rhombohedral ZnSnCl6 [R-3, #148] | GGA-PBEsol | directional harmonic mean hole mass ⟨1/mh*⟩⁻¹ 0.939 m_0 | shear modulus (VRH average) 18.10 GPa | modulus of elasticity (Hill average) 44.97 GPa | elastic stiffness constant C11 45.47 GPa | elastic stiffness constant C12 11.36 GPa
Y2ZrScP2 [Immm] | GGA-PBEsol | electronic DOS in a window of about ±0.4 eV centered on the Fermi energy 0.978 states/eV per atom | Γ-point frequency of the computational cell's topmost phonon branch 290.9 cm-1 | alloy formation enthalpy from the I4/mmm parent compounds YScP and YZrP 18.28 meV atom⁻¹
hexagonal BaCdOS [P6_3mc, #186] | r²SCAN | lattice constant a 4.215 Å | lattice parameter c 12.46 Å | density 5.162 g/cm3 | mean NN distance 2.357 Å
CsRb2MgBr5 [Immm], +0.75% biaxial strain in the (100) plane | r²SCAN | cell volume per atom 37.7 Å3/atom
monoclinic NaAg3Br3I [Cm, #8] | r²SCAN | cell volume per atom 32.7 Å3/atom
rhombohedral InB3As4 [R3m, #160], pressure: 10 GPa | HSE | theoretical energy band gap 0.00 eV
tetragonal BaPb2SnTe4 [P4/mmm, #123] | r²SCAN | directional harmonic mean hole mass ⟨1/mh*⟩⁻¹ 0.232 m_0
tetragonal LuSb2O4Cl [P4/mmm, #123] | HSE | enthalpy of formation -2.03 eV per atom
monoclinic TlCu3O2 [P2, #3] | GGA-PBEsol | cell volume per atom 15.7 Å3/atom
cubic HfOsIrAl [F-43m, #216] | PET-OMAD-S+D3(BJ) (machine-learned potential) | shear modulus (VRH average) 124.2 GPa | modulus of elasticity (Hill average) 318.3 GPa | elastic stiffness constant C11 389.7 GPa | elastic stiffness constant C12 169.6 GPa | elastic stiffness constant C44 134.6 GPa | Poisson's ratio νH in the Hill approximation 0.282
trigonal Ca3Cu2Zn2P4 [P-3m1, #164], uniaxial strain ε = -1.5% along [0001] | GGA-PBEsol | cell volume per atom 18.0 Å3/atom [observed: unstrained Ca3Cu2Zn2P4 (P-3m1): volume 18.71 Å³/atom (diffraction)]
monoclinic InGaB3P5 [Cm, #8] | HSE | theoretical energy band gap 0.79 eV